Within Meep, on r2SCAN, In5Te (space group Cm, no. 8) is found to have a wire-grid extinction ratio at 193 nm of 3.6 dB and a wire-grid transmittance at 193 nm of 25 %.
Within r2SCAN meta-GGA, MoTiN2 (space group Pmmn, no. 59) (remark: without scattering by electrons; metallic, and in good metals electrons carry most of the heat; the lattice part leaves out scattering by electrons, so may be too high) is found to have an electronic thermal conductivity by Wiedemann Franz at 300 K of 28.00 W/(m K), a lattice thermal conductivity along a at 300 K by the Boltzmann equation in r2SCAN of 65.85 W/(m K), a lattice thermal conductivity along b at 300 K by the Boltzmann equation in r2SCAN of 54.20 W/(m K), a lattice thermal conductivity along c at 300 K by the Boltzmann equation in r2SCAN of 42.65 W/(m K), a mean lattice thermal conductivity with one isotope of each element at 300 K by the Boltzmann equation in r2SCAN of 65.73 W/(m K) and a lattice thermal conductivity in its best direction at 300 K by the Boltzmann equation in r2SCAN of 65.85 W/(m K).
InS (space group Pnnm, no. 58) was studied in r2SCAN meta-GGA, where its density equals 4.91 g/cm³, its energy above competing phases equals -37 meV/atom and its cohesive energy equals 3.38 eV/atom. Experiment gives it a density of 5.18 g/cm³.
Within r2SCAN+rVV10, Sn2Hf5 (space group Cmcm, no. 63) is found to have a volume of 22.1 Å³/atom.
Be2Si2Sb3P (space group C2) was studied in HSE06 hybrid DFT, where its calculated least direct gap equals 1.29 eV.
Within Boltzmann equation in r2SCAN+U, Ni6O7 (space group P-1) is found to have a share of the lattice thermal conductivity that is tunnelling between modes at 300 K by the Boltzmann equation in r2SCAN+U of 6.54 % and a mean width of the phonons, as a share of their frequency, in r2SCAN+U at 300 K of 1.6 %.
Within G0W0 from r2SCAN, MoAl4 (space group Cmmm) is found to have a lifetime of electrons at 2 eV by G0W0 of 4.9 fs, an inelastic mean free path of electrons at 2 eV by G0W0 of 2.71 nm, an inelastic mean free path of electrons at 5 eV by G0W0 of 1.4 nm, a lifetime of holes at 2 eV by G0W0 of 3.6 fs and an inelastic mean free path of holes at 2 eV by G0W0 of 1.5 nm.
Within r2SCAN meta-GGA, Al2NiSc (space group Cmcm, no. 63) is found to have a phonon-limited resistivity at 300 K of 17.1 μΩ cm.
Within r2SCAN meta-GGA, Zn4CdSe5 (space group I-4, no. 82) is found to have a density of 5.36 g/cm³, an energy above competing phases of 5 meV/atom and a cohesive energy of 2.79 eV/atom.
Within r2SCAN meta-GGA, KBa2Bi3O9 (space group P-3m1) is found to have a formation energy of -1.77 eV/atom.
Within HSE06 hybrid DFT, Sr2GeSe4 (space group Ama2) is found to have a calculated least direct gap of 2.75 eV. When Sr2GeSe4 (Ama2) is measured, the band gap is 2.0 eV (optical).
Within r2SCANh, of the electrons alone, at long wavelengths, SrBa3O4 (space group Pm-3m, no. 221) is found to have a birefringence of 0.000 and a refractive index of 1.909.